First-principles data

Q: What does hybrid DFT (HSE06) give for Sc₃S₂ [R3̄m, rhombohedral] (uniaxially strained by +1.2% along [0001])?
A: The calculated energy gap is 0.0 eV.

Q: What does HSEsol+SOC give for IrRhZnAl [F4̄3m, cubic] (-0.8% biaxial strain parallel to (110))?
A: The calculated energy gap is 0.0 eV.

Q: What does M11-L give for KYS₂ [P3̄m1, trigonal]?
A: The calculated energy gap is 2.8 eV.
Measurements on KYS2 (R-3m) find a band gap of 4.01 eV (doped, band edge in photoluminescence excitation).

Task: estimate the DFT (r2SCAN) result for InBr [Fm-3m].
Answer: calculated energy gap 1.4 eV
In the lab, InBr (Cmcm) shows a band gap of 2.13 eV (single crystal, 2 K, wavelength-modulated absorption).

Q: What does HISS give for LaRuSi [P4/nmm, tetragonal]?
A: The calculated energy gap is 0.0 eV.

Q: What does hybrid DFT (HSE06) give for Ga₄AlN₄Sb [R3m, rhombohedral]?
A: The calculated energy gap is 0.0 eV.

Q: What does hybrid DFT (HSE06) give for Rb2YScSeS3 [Pm]?
A: The calculated energy gap is 2.8 eV.

Task: estimate the HSE12+SOC result for Bi₂OS₂ [P4/nmm, tetragonal] (+4.5% [001]/[100] shear strain).
Answer: calculated energy gap 0.7 eV
In experiments on Bi2OS2 (P4/nmm), the optical gap is 0.99 eV (from a Tauc plot that assumes a direct transition, at an unstated temperature, by diffuse reflectance, on a powder).

Q: What does BEEF-vdW give for Heusler HfPd2Sn [Fm-3m]?
A: The calculated energy gap is 0.0 eV.

Q: What does HISS give for Y2IrSi [Amm2] (+2% uniaxial strain along [001])?
A: The calculated energy gap is 0.0 eV.

Task: estimate the HISS result for Cd₃Al₂Te₆ [R3, rhombohedral].
Answer: calculated energy gap 2.5 eV

Task: estimate the TPSS result for AuCu4Sn [F-43m].
Answer: calculated energy gap 0.0 eV

Task: estimate the DD-r²SCANH result for rhombohedral aluminum carbide (-3% biaxial strain parallel to (101̄0)).
Answer: calculated energy gap 2.0 eV
As measured, unstrained Al4C3 (R-3m) has a band gap of 2.3 eV (single crystal, optical absorption).

Q: What does revPBE0 give for RuAsP [Pmn2₁, orthorhombic]?
A: The calculated energy gap is 1.7 eV.
Experiment gives RuAsP (phase not stated) an optical gap of 0.8 eV (298 K, approximate, sintered powder, diffuse reflectance).

Task: estimate the r²SCAN+rVV10 result for PtNiGeSi [Pmc2₁, orthorhombic].
Answer: calculated energy gap 0.0 eV

Task: estimate the DFT (LDA) result for M-type lutetium tantalate.
Answer: calculated energy gap 4.0 eV

Task: estimate the PBE0 result for CsBaCO3F [P-6m2].
Answer: calculated energy gap 6.7 eV

Q: What does HISS give for BaCd3O4 [Cmmm]?
A: The calculated energy gap is 1.5 eV.

Task: estimate the DD-r²SCANH+SOC result for SrCu₂O₂ [I4₁/amd, tetragonal].
Answer: calculated energy gap 3.6 eV
In experiments on it, the band gap is 3.3 eV (tetragonal, direct).

Q: What does r²SCAN0 give for CdAl₄As₄S [R3m, rhombohedral] (+0.75% biaxial strain parallel to (0001))?
A: The calculated energy gap is 3.2 eV.

Task: estimate the evGW@r²SCAN result for LiYS₂ [P4/mmm, tetragonal].
Answer: calculated energy gap 2.3 eV

Task: estimate the hybrid DFT (HSE06) result for scheelite-type BaWO4 [I41/a].
Answer: calculated energy gap 6.3 eV

Task: estimate the hybrid DFT (HSE06) result for tetragonal YNbO4 [I41/a].
Answer: calculated energy gap 5.5 eV
In experiments on YNbO4 (monoclinic fergusonite, C2/c), the band gap is 4.55 eV (powder, UV-vis diffuse reflectance).

Q: What does r²SCAN+rVV10 give for Ni₂CuIn₃ [Cmmm, orthorhombic]?
A: The calculated energy gap is 0.0 eV.

Task: estimate the HSE06@PBE result for MgHgSe₂ [C2/m, monoclinic].
Answer: calculated energy gap 1.8 eV

Q: What does DD-PBE0 give for LiNO2 [Imm2]?
A: The calculated energy gap is 5.8 eV.

Task: estimate the hybrid DFT (HSE06) result for K2BaO2 [P-3m1].
Answer: calculated energy gap 3.4 eV

Task: estimate the DD-PBE0 result for KSrHgBi [F-43m].
Answer: calculated energy gap 0.9 eV

Q: What does DFT (PBEsol) give for barium antimonate [P4/mmm, tetragonal] (ε_biax = +2% in the (001) plane, all other strains zero)?
A: The calculated energy gap is 0.0 eV.

Q: What does HISS give for GaS [Pnnm]?
A: The calculated energy gap is 3.0 eV.
Measurements on GaS (phase not stated) find a band gap of 2.5 eV (indirect, bulk).

Task: estimate the HISS result for rock salt indium arsenide [Fm3̄m, cubic] (+2% biaxial strain parallel to (001)).
Answer: calculated energy gap 0.0 eV
Experiment gives unstrained InAs (sphalerite, F-43m) a band gap of 0.36 eV (at Γ).

Q: What does DFT (PBEsol) give for strontium indate [Cmcm, orthorhombic]?
A: The calculated energy gap is 1.6 eV.
Experimentally, SrIn2O4 (tunnel structure, Pnma) has a band gap of 3.6 eV.